Computed values

## Ga₅N₂As₂Sb (space group No. 160)
r²SCAN results
cell parameter a: 3.734 angstrom
c-axis length: 47.20 angstrom

## TiCoNi₄Al₄ (space group No. 1)
r²SCAN results
cell parameter a: 4.074 angstrom
unit-cell parameter b: 5.007 angstrom
c-axis length: 6.430 angstrom

## Y₃AlN (space group No. 221), In_Al, 1 in every 8 substituted
r²SCAN results
cell parameter a: 4.774 angstrom
average of the 12 shortest interatomic distances from the doping site: 3.402 angstrom
relative change in mean atomic volume: 0.317 %

## Pb4Cd2Se3Te3 (space group Cm), In substituting for Pb (site 2 of 4), 1 in 12
r²SCAN results
cell parameter a: 14.43 angstrom
unit-cell parameter b: 4.376 angstrom
c-axis length: 12.41 angstrom
average of the 6 shortest interatomic distances from the doping site: 3.084 angstrom
relative change in mean atomic volume: -0.697 %

## open-framework Si (Si24), Mg_Si (site 3 of 3), 1 in every 60 substituted
r²SCAN results
cell parameter a: 3.799 angstrom
unit-cell parameter b: 10.76 angstrom
c-axis length: 12.86 angstrom
average of the 4 shortest interatomic distances from the doping site: 2.536 angstrom
relative change in mean atomic volume: 0.973 %

## PbCd₃S₄ (space group No. 6)
HSE06 results
cell parameter a: 7.082 angstrom
unit-cell parameter b: 4.201 angstrom
c-axis length: 7.436 angstrom

## Pt₂AgSn₄ (space group No. 166), Ga_Sn (4-fold site), 1 in every 16 substituted
r²SCAN results
cell parameter a: 4.380 angstrom
c-axis length: 27.74 angstrom
average of the 4 shortest interatomic distances from the doping site: 2.662 angstrom
relative change in mean atomic volume: -1.331 %

## Pb₄SnSSe₄ (space group No. 160), Cl_S, 1 in every 4 substituted
r²SCAN results
cell parameter a: 4.352 angstrom
c-axis length: 52.82 angstrom
average of the 6 shortest interatomic distances from the doping site: 3.128 angstrom
relative change in mean atomic volume: 1.535 %

## AuAgS₄ (space group No. 13), Se_S (site 1 of 2), 1 in every 16 substituted
r²SCAN results
cell parameter a: 8.068 angstrom
unit-cell parameter b: 4.258 angstrom
c-axis length: 8.694 angstrom
mean shortest interatomic distance from the doping site: 2.220 angstrom
relative change in mean atomic volume: 0.982 %

## TiPtCuAl (space group F-43m)
r²SCAN results
cell parameter a: 6.113 angstrom

## Be3ZnS3Se (space group R3m), P substituting for Se, 1 in 4
r²SCAN results
cell parameter a: 3.552 angstrom
c-axis length: 35.61 angstrom
average of the 4 shortest interatomic distances from the doping site: 2.225 angstrom
relative change in mean atomic volume: -1.332 %

## ordered AlP₀.₅As₀.₂₅Sb₀.₂₅ (space group No. 82)
r²SCAN results
cell parameter a: 5.705 angstrom
c-axis length: 11.34 angstrom

## CsGaP (space group No. 71), Si_P, 1 in every 10 substituted
r²SCAN results
cell parameter a: 3.885 angstrom
unit-cell parameter b: 9.574 angstrom
c-axis length: 10.77 angstrom
average of the 2 shortest interatomic distances from the doping site: 2.324 angstrom
relative change in mean atomic volume: 0.848 %

## Sr₃MgIn (space group No. 15), Cd_In, 1 in every 6 substituted
PBEsol results
cell parameter a: 5.774 angstrom
unit-cell parameter b: 22.10 angstrom
c-axis length: 5.770 angstrom
average of the 8 shortest interatomic distances from the doping site: 3.498 angstrom
relative change in mean atomic volume: 0.084 %

## Ag₃BiSe₄ (space group No. 121)
r²SCAN results
cell parameter a: 6.105 angstrom
c-axis length: 12.16 angstrom

## Sr₂Au₂Sn (space group No. 12)
r²SCAN results
cell parameter a: 7.955 angstrom
unit-cell parameter b: 9.124 angstrom
c-axis length: 4.689 angstrom
density: 8.319 g/cm^3
mean nearest-neighbour distance: 3.013 angstrom
average distance from Sr to its 15 nearest neighbors: 3.618 angstrom

## rhombohedral perovskite LaCoO₃
HSE06 results
cell parameter a: 5.394 angstrom
c-axis length: 12.95 angstrom
experimental value: a = 5.439, c = 13.086 Å (295 K, powder XRD)

## Ca₂ScPd₃, film with its surfaces parallel to the (101) planes, with a thickness of about 10 Å, orientation given in the ordered crystal's own axes
PBEsol results
cell parameter a: 3.350 angstrom
unit-cell parameter b: 11.06 angstrom
mean nearest-neighbour distance: 2.753 angstrom
vertical height h between the lowest and highest atoms: 8.401 angstrom

## CrPd₃Au₂ (space group No. 12), Mo_Cr, 1 in every 6 substituted
r²SCAN results
remark: not the ground state; doubtful
cell parameter a: 4.041 angstrom
unit-cell parameter b: 12.15 angstrom
c-axis length: 7.684 angstrom
average of the 12 shortest interatomic distances from the doping site: 2.757 angstrom
relative change in mean atomic volume: 0.151 %

## Bi₅Sb₇ (space group No. 8)
r²SCAN results
cell parameter a: 7.654 angstrom
unit-cell parameter b: 13.28 angstrom
c-axis length: 8.425 angstrom
density: 7.728 g/cm^3
mean nearest-neighbour distance: 2.967 angstrom
angle β between the conventional lattice vectors a and c: 107.8 deg

## Pd₁₃Al₉ (space group No. 164), Zn_Al (site 1 of 3), 1 in every 18 substituted
r²SCAN results
cell parameter a: 8.360 angstrom
c-axis length: 5.403 angstrom
average of the 8 shortest interatomic distances from the doping site: 2.652 angstrom
relative change in mean atomic volume: -0.002 %

## Sc3GaO (space group Pmmm)
r²SCAN results
cell parameter a: 3.298 angstrom
unit-cell parameter b: 4.211 angstrom
c-axis length: 6.043 angstrom
density: 4.363 g/cm^3
mean nearest-neighbour distance: 2.345 angstrom
average distance from Ga to its 16 nearest neighbors: 3.243 angstrom

## L12 TiCo3 (space group Pm-3m), Mn substituting for Ti, 1 in 8
r²SCAN results
remark: doubtful
cell parameter a: 3.595 angstrom
average of the 12 shortest interatomic distances from the doping site: 2.537 angstrom
relative change in mean atomic volume: 0.519 %

## Nb₃WCN₃ (space group No. 156), O_N (site 1 of 3), 1 in every 12 substituted
r²SCAN results
cell parameter a: 2.942 angstrom
c-axis length: 11.51 angstrom
average of the 6 shortest interatomic distances from the doping site: 2.255 angstrom
relative change in mean atomic volume: 0.074 %

## Sc₆In₂O (space group No. 225)
r²SCAN results
cell parameter a: 8.975 angstrom

## Y6PdIn2 (space group P-62m)
r²SCAN results
cell parameter a: 8.765 angstrom
c-axis length: 3.828 angstrom

## 6R-TaS2 (space group R3m), Pt substituting for Ta (site 1 of 2), 1 in 8
r2SCAN+D3(BJ) results
cell parameter a: 3.354 angstrom
c-axis length: 35.55 angstrom
average of the 6 shortest interatomic distances from the doping site: 2.448 angstrom
relative change in mean atomic volume: -0.006 %

## Ca₃Pd₉B₂Ge (space group No. 147), La_Ca (12-fold site), 1 in every 9 substituted
r²SCAN results
cell parameter a: 5.815 angstrom
c-axis length: 8.793 angstrom
average of the 12 shortest interatomic distances from the doping site: 2.973 angstrom
relative change in mean atomic volume: 0.914 %

## Ca₂Au₃Zn₄Sn (space group No. 21), Pd_Au (8-fold site), 1 in every 9 substituted
r²SCAN results
cell parameter a: 5.995 angstrom
unit-cell parameter b: 5.971 angstrom
c-axis length: 11.33 angstrom
average of the 8 shortest interatomic distances from the doping site: 2.789 angstrom
relative change in mean atomic volume: -0.938 %

## CsCr₅S₈ (space group No. 12), Se_S (site 1 of 4), 1 in every 16 substituted
r²SCAN results
remark: not the ground state
cell parameter a: 18.18 angstrom
unit-cell parameter b: 3.522 angstrom
c-axis length: 8.849 angstrom
average of the 4 shortest interatomic distances from the doping site: 2.513 angstrom
relative change in mean atomic volume: 0.882 %

## ordered MoS₀.₅Se₀.₅Te (space group No. 6)
r2SCAN+rVV10 results
cell parameter a: 5.847 angstrom
unit-cell parameter b: 3.394 angstrom
c-axis length: 7.206 angstrom

## α-Ge₃N₄, Zn_Ge (site 1 of 2), 1 in every 12 substituted
r²SCAN results
cell parameter a: 8.257 angstrom
c-axis length: 5.975 angstrom
average of the 4 shortest interatomic distances from the doping site: 1.938 angstrom
relative change in mean atomic volume: 1.557 %